Calculated properties

AgZr2Al in P4/mmm
functional: r2SCAN
formation energy per atom: -0.29 eV atom⁻¹

Al2In in C2/m
functional: PBEsol+D3(BJ)
remark: doubtful: it includes the strain energy of another functional's geometry
formation energy per atom: 0.16 eV atom⁻¹

Co2SbAsSe2 in P21
functional: r2SCAN+rVV10
formation energy per atom: -0.34 eV atom⁻¹

Ta3CrMo2Co3Pt3 in P-1
functional: r2SCAN
remark: doubtful
formation energy per atom: -0.26 eV atom⁻¹

La3Y2LuSb3As3 in Cm
functional: r2SCAN
formation energy per atom: -1.60 eV atom⁻¹

CuPt-ordered GaAs0.5Sb0.5
functional: r2SCAN+D4
remark: doubtful: it includes the strain energy of another functional's geometry
formation energy per atom: -0.29 eV atom⁻¹

Os2O5 in C2/m
functional: PBEsol
formation energy per atom: -0.93 eV atom⁻¹

SrMgTl2Cl6 in R-3
functional: GAM
formation energy per atom: -1.69 eV atom⁻¹

Mn5Si in R32
functional: r2SCAN
remark: doubtful
formation energy per atom: -0.02 eV atom⁻¹

HfTiV4Mn6 in I4/mmm
functional: r2SCAN
remark: doubtful
formation energy per atom: -0.19 eV atom⁻¹

MgAu3 in I4/mmm
functional: HSE06
formation energy per atom: -0.40 eV atom⁻¹

Pb4SnSe2Te3 in R3m
functional: MACE-MPA-0 (machine-learned potential)
formation energy per atom: -0.46 eV atom⁻¹

SrAg2Al3 in P6/mmm
functional: PBEsol
formation energy per atom: -0.31 eV atom⁻¹

ordered Sb2Te0.5Se2.5 in Cm
functional: AM05
remark: doubtful: it includes the strain energy of another functional's geometry
formation energy per atom: -0.24 eV atom⁻¹

Ti2Ag2C in R-3m
functional: MS-PBEl
remark: doubtful: it includes the strain energy of another functional's geometry
formation energy per atom: -0.41 eV atom⁻¹

RhCu5 in R32
functional: LDA
remark: doubtful: it includes the strain energy of another functional's geometry
formation energy per atom: 0.06 eV atom⁻¹

Hf4Nb4ZnIn in Cmmm
functional: PBEsol
formation energy per atom: -0.11 eV atom⁻¹

Mg4GaSn in P4/mmm
functional: PET-OMAD-S (machine-learned potential)
formation energy per atom: -0.13 eV atom⁻¹

AgN2Te in P-1
functional: rVV10
formation energy per atom: 0.07 eV atom⁻¹

Sc3C in R-3m
functional: OFR2
formation energy per atom: -0.37 eV atom⁻¹

Ge2SnTeS3 in Cm
functional: LDA
remark: doubtful: it includes the strain energy of another functional's geometry
formation energy per atom: -0.29 eV atom⁻¹

4H-SiC in P63mc
functional: r2SCAN
formation energy per atom: -0.36 eV atom⁻¹
expt.: formation enthalpy = -66.6 kJ/mol (4H)

CdZn4S3Te2 in R3m
functional: vdW-DF-C09
remark: doubtful: it includes the strain energy of another functional's geometry
formation energy per atom: -0.60 eV atom⁻¹

ordered Ge0.75Sn0.25 in C2/m
functional: PBEsol
formation energy per atom: 0.03 eV atom⁻¹

FrCs3Br4Cl4 in Amm2
functional: PET-MAD-S 1.6 (machine-learned potential)
formation energy per atom: -1.64 eV atom⁻¹

KScS2 in P-3m1
functional: SCAN
formation energy per atom: -2.06 eV atom⁻¹

CaHgBr2 in R-3m
functional: LDA
formation energy per atom: -1.60 eV atom⁻¹

K2RuClBr5 in I4mm
functional: vdW-DF2
formation energy per atom: -1.55 eV atom⁻¹

CaAuZn2Sn in I4mm
functional: rMS-RPBEl
formation energy per atom: -0.44 eV atom⁻¹

Ti2N in R-3m
functional: BLYP
formation energy per atom: -1.38 eV atom⁻¹
expt.: Ti2N (P42/mnm): formation enthalpy = -397.4 kJ/mol (handbook value quoted as experimental)

CaPtGe in P63/mmc
functional: GAM
remark: doubtful: it relaxed to a cell whose proportions differ from the given one's by over 8%
formation energy per atom: -0.54 eV atom⁻¹

V3Ni2 in I4/mmm
functional: r2SCAN+rVV10
formation energy per atom: -0.16 eV atom⁻¹